DFT results

Task: estimate the DFT-PBEsol result for HfWSiGe (Pmmm, orthorhombic) (remark: doubtful: it includes the strain energy of another functional's geometry).
Answer: E$_{f}$ -0.13 eV atom⁻¹

Task: estimate the PBE+D3(BJ) result for W$_{2}$MoReSe$_{8}$ (Pm, monoclinic) (-1.2% axial strain in the [100] direction).
Answer: a 5.843 angstrom, lattice parameter b 3.262 angstrom, c lattice constant 12.74 angstrom, volumetric mass density 8.802 g cm⁻³, average distance from each atom to its closest neighbor 2.530 angstrom and distance from molybdenum to the closest atom in its first coordination shell 2.487 angstrom

Task: estimate the GW (G0W0@PBE) result for wurtzite boron monophosphide.
Answer: calculated min. direct gap 3.605 eV
Experimentally, BP (F-43m) has a smallest direct gap of 4.25 eV (film, photo- and electroreflectance).

Q: What does DFT-PBE give for Ta$_{3}$Mo$_{2}$CrN$_{6}$ (C2/m, monoclinic)?
A: The cell volume per atom is 10.2 Å^3/atom.

Q: What does DFT-PBEsol give for MnFePt6 (P4/mmm)?
A: The volumetric mass density is 18.42 g cm⁻³, the average distance from each atom to its closest neighbor is 2.720 angstrom, the a is 5.460 angstrom, the c lattice constant is 3.873 angstrom and the average of the 12 shortest interatomic distances from the Pt site is 2.733 angstrom.

Task: estimate the PET-OMAD-S+D3(BJ) (machine-learned potential) result for AlVSe$_{4}$ (I$\bar{4}$, tetragonal).
Answer: shear modulus (VRH average) 14.92 GPa, Young's modulus (Voigt–Reuss–Hill average) 38.58 GPa, second-order elastic constant C$_{11}$ 45.74 GPa, second-order elastic constant C$_{12}$ 18.19 GPa, second-order elastic constant C$_{13}$ 25.70 GPa and second-order elastic constant C$_{33}$ 51.66 GPa

Q: What does DFT-PBE give for Cs$_{2}$MnCuI$_{6}$ (P$\bar{3}$m1, trigonal)?
A: The E$_{f}$ is -0.91 eV atom⁻¹.

Task: estimate the DFT-PBE result for CaCdO$_{2}$ (P4/mmm, tetragonal).
Answer: calculated band gap E$_{g}$ 0.00 eV
Experiment gives Cd0.5Ca0.5O (alloy, Fm-3m) an optical gap of 2.83 eV.

Task: estimate the DFT-PBEsol result for Ni4GeSi3 (R3) (+1.5% biaxial strain in the (0001) plane).
Answer: out-of-plane strain normal to (0001) -1.613 %

Task: estimate the DFT-PBEsol result for CsBaBr3 (Pnma).
Answer: calculated band gap E$_{g}$ 4.36 eV

Q: What does DFT-PBEsol give for ScInN2 (R-3m)?
A: The static dielectric constant ε$_{0}$ is 42.9.

Q: What does HSE06@PBE give for TaNbO$_{5}$ (Pm, monoclinic) (under an applied pressure of 6 GPa)?
A: The calculated min. direct gap is 4.625 eV.